AgLiTe (#62) by PET-OMat-S (machine-learned potential) => formation energy -0.50 eV/atom
HfTiO4 (Pc) by PBEsol => formation energy -3.41 eV/atom; vs experiment: HfTiO4 (orthorhombic alpha-PbO2 type, disordered, Pbcn): formation enthalpy -2034 kJ/mol, or -3.513 eV/atom (powder, 298 K, oxide-melt solution calorimetry with tabulated oxide enthalpies)
VAsCl (#38) by PBE+D3(BJ) => formation energy -0.49 eV/atom
Mg2ZrTiO6 (#225) by r2SCAN (remark: doubtful: it includes the strain energy of another functional's geometry) => formation energy -2.77 eV/atom
TaSnS4 (#10) by PET-OMat-S (machine-learned potential) (remark: doubtful: it includes the strain energy of another functional's geometry) => formation energy -0.67 eV/atom
ZrPtS4 (#12) by PET-OMAD-S+D3(BJ) (machine-learned potential) => formation energy -1.03 eV/atom
RuNb2N3 (#189) by optB88-vdW (remark: doubtful: it includes the strain energy of another functional's geometry) => formation energy -0.62 eV/atom
HfZrO4 (#115) by LAK => formation energy -3.85 eV/atom
Cs2LiLaI6 (#225) by LDA => formation energy -1.81 eV/atom
Cs2AgPBr6 (P4/mmm) by SevenNet-l3i5 (machine-learned potential) => formation energy -0.98 eV/atom
Pd3Cd7 (#229) by r2SCAN => formation energy -0.20 eV/atom
HfGeO4 (P-421m) by LDA (remark: doubtful: it includes the strain energy of another functional's geometry) => formation energy -2.83 eV/atom